Calculated properties

At the PET-MAD-S 1.6 (machine-learned potential) level, TiSiC2 [P3m1] (12 GPa) shows an average volume per atom of 11.0 Å^3/atom.

According to GGA-PBE, Ba2SrZr2SnO9 [P3m1] (-1% isotropic strain within the (0001) plane) has an average volume per atom of 14.6 Å^3/atom.

At the PET-OMAD-S (machine-learned potential) level, InGaPAs [R3m] shows an average volume per atom of 24.1 Å^3/atom.

According to MACE-MPA-0 (machine-learned potential), Ca3BN3 [P4/mmm] has an average volume per atom of 14.9 Å^3/atom. Experimentally, it has a volume of 14.78 Å³/atom (diffraction).

At the MACE-MPA-0 (machine-learned potential) level, CoAg3 intermetallic [Pmmm] shows an average volume per atom of 16.3 Å^3/atom.

According to GGA-PBE, hexagonal FeSe [P63/mmc] (remark: doubtful) has an average volume per atom of 16.0 Å^3/atom. Measurements on it find a volume of 17.06 Å³/atom (diffraction).

According to GGA-PBE, YAuIn intermetallic [P-62m] has an average volume per atom of 23.2 Å^3/atom. In experiments on it, the volume is 22.24 Å³/atom (diffraction).

At the PET-OMat-S (machine-learned potential) level, In2Ge2O7 [Fd-3m] (-1% isotropic strain within the (001) plane) shows an average volume per atom of 10.8 Å^3/atom. Measurements on unstrained In2Ge2O7 (C2/m) find a volume of 12.73 Å³/atom (300 K, diffraction).